* infinite-layer SrCuO2 (P4/mmm): BLYP calculated band gap 0.00 eV; vs measured: SrCuO2 (Cmcm): optical gap 1.42 eV (roughly, for light polarised along the Cu–O chains, at 300 K, by optical absorption and photoreflectance, on a single crystal)
* AuMg₅ (P-62m): DFT-LDA volume 18.9 Å³ per atom
* ZrTiBSe (R3m): DFT (PBEsol) bulk modulus 144 GPa
* Y2NO (R-3m), on the lattice of Sc2NO: r2SCAN meta-GGA density of states within about 0.2 eV of the Fermi level 0.186 states/eV per atom, mean Fermi velocity 10.02 10⁵ m/s, Drude plasma energy (mean over directions) 7.136 eV, Drude plasma energy (in the basal plane) 7.158 eV, Drude plasma energy (along c) 7.093 eV, resistivity times mean free path, ρλ (mean over directions) 10.75 10⁻¹⁶ Ω m²
* YAuP₂ (I-4m2): HSE06 hybrid DFT formation energy -0.80 eV per atom
* Sc6O (P-31m): WC calculated band gap 0.00 eV
* Hg8S3Se5 (R3m): r2SCAN meta-GGA (remark: without LO-TO splitting) highest zone-center phonon 266 cm⁻¹
* RbLi₂Bi (Pmmn): r2SCAN meta-GGA electron effective mass 0.16 electron masses
* Sc₂S₂Te (Immm): TASK electron effective mass 0.87 electron masses
* Ga3B2As5 (R3m): HSE06 hybrid DFT calculated smallest direct gap 0.784 eV
* NiCu₅ (P2/m): DFT (PBEsol) volume 11.1 Å³ per atom
* CaSnAs₂O₈ (C2/m), lattice fixed to that of CaSnP₂O₈: HSE06 hybrid DFT (remark: without LO-TO splitting) highest zone-center phonon 990 cm⁻¹
* Ge₃Ga₃Sb₃Se₂S (P31m): vdW-DF3-opt2 (remark: doubtful: the gap is so narrow that the bands may be inverted) electron effective mass 0.18 electron masses
* AgScSe₂ (I-42d): DFT (PBEsol) lowest optical phonon at the zone centre (negative if imaginary) 14.67 cm⁻¹, mean electronic relative permittivity 7.536, long-wavelength refractive index (mean over directions) 2.745
* CsScGeBr₆ (P312), under an applied pressure of 1 GPa: HSE06 hybrid DFT calculated smallest direct gap 3.786 eV
* LaRhSi (P4/nmm): SCAN (remark: doubtful: it includes the strain energy of another functional's geometry) formation energy -1.04 eV per atom
* YCuSnSe2S (Cc), -1.2% biaxial strain in the (100) plane: B3LYP calculated band gap 2.49 eV
* Y2Ag2Se3S (Cm), at 2 GPa: r2SCAN meta-GGA longest distance from Y to its first shell of neighbours 2.874 Å, change in volume -4.003 %
* TaW₅Mo₂ (I4/mmm): EAM (force field) bulk modulus 278 GPa
* ScCuSnS₃ (Ama2): DFT (PBEsol) calculated smallest direct gap 1.179 eV
* RbK₂Br₃ (P-3m1): GW (G0W0 from HSE06) calculated smallest direct gap 7.420 eV
* Li₂Mg₂AsP (P-4m2), m/n superlattice, m = 2, n = 2: DFT (PBEsol) volume 18.5 Å³ per atom
* Nb (Fddd), at 9 GPa: HSE06 hybrid DFT (remark: without LO-TO splitting) highest zone-center phonon 249 cm⁻¹
* Ba₂PdO₄ (Cmmm): PBEsol+DMFT largest lasting moment of a d shell in the paramagnet 0.008 μB, largest instantaneous moment of a d shell 1.117 μB
* Ti₃GaC₂ MAX phase: DFT (PBEsol) elastic constant C33 313.4 GPa, elastic constant C44 128.1 GPa, Poisson's ratio (Hill average) 0.191, longitudinal speed of sound in a polycrystal 8.113 km/s, transverse speed of sound in a polycrystal 5.016 km/s, elastic Debye temperature 715.0 K
* Rb₂Cd₂OSe₂ (C2/m): SevenNet-l3i5 (machine-learned potential) shear modulus (Hill average) 9.95 GPa, Young's modulus (Hill average) 25.62 GPa, Poisson's ratio (Hill average) 0.287, longitudinal speed of sound in a polycrystal 2.662 km/s, transverse speed of sound in a polycrystal 1.455 km/s, elastic Debye temperature 157.7 K
* HfNiGe₂ (P4/nmm): DFT (PBEsol) (remark: without LO-TO splitting) highest zone-center phonon 268 cm⁻¹
* Ga₃PAsSb (C222): PET-OMat-S (machine-learned potential) elastic Debye temperature 311.8 K
* Ca4RuIrRh2N4 (Fmmm): PET-MAD-S 1.6 (machine-learned potential) bulk modulus 114 GPa
* BaSc₂Ag₃ (P4/mmm): DFT (PBEsol) bulk modulus 61 GPa
* BeZnS₂ (Cm): SG4 (remark: doubtful: it includes the strain energy of another functional's geometry) formation energy -0.86 eV per atom
* LaSc₂AlN₄ (Pmmm): SevenNet-0 (machine-learned potential) (remark: doubtful: the cell is unstable against strain in DFT) bulk modulus 198 GPa